| crystal | symmetry | case | theory | remark | result | experimental value |
|---|---|---|---|---|---|---|
| LaYGeO5 | Pc | N incorporated on the O sublattice (site 4 of 10), 1 in every 20 substituted | SevenNet-0 (machine-learned potential) | - | substitution energy E_sub 4.81 eV | - |
| WZrSb2Cl2 | P-6m2 | neutral F in an interstitial position, 24 atoms per supercell, pure elements as reference | PET-MAD-S 1.6 (machine-learned potential) | doubtful: it includes the strain energy of another functional's geometry | energy of formation -3.18 eV | - |
| Sn2CdSeTe2 | P3m1 | As incorporated on the Se sublattice, 1 in every 4 substituted | PBE | doubtful | DOS within ~0.4 eV of E_F 0.248 states/eV per atom | - |
| BaCdSbF | P4/nmm | (100)-oriented surface, 4.6 Å slab | r2SCAN | - | specific surface energy 0.54 J m⁻² | - |
| t-ZrO2 | - | (100)-oriented surface, 16.3 Å slab | PBE | - | mean nearest-neighbour (NN) spacing 2.059 Å; film thickness (nucleus to nucleus) 14.87 Å; minimum interatomic distance 2.020 Å | - |
| 2H-TaS2 | - | two-dimensional (2D) nanosheet, 5-layer | PBE+D3(BJ) | - | workfunction 5.93 eV | TaS2 (P63/mmc): work function = 5.6 eV |
| FeSb2 | Pnnm | (010)-oriented surface, 13.0 Å slab | PBE | - | specific surface energy 0.92 J m⁻² | - |
| MgO | Fm-3m | (110) surface, 9.0 Å film | PBE0@PBE | - | computed band-gap energy 4.34 eV | bulk MgO (rock-salt, Fm-3m): band gap = 7.8 eV (approximate) |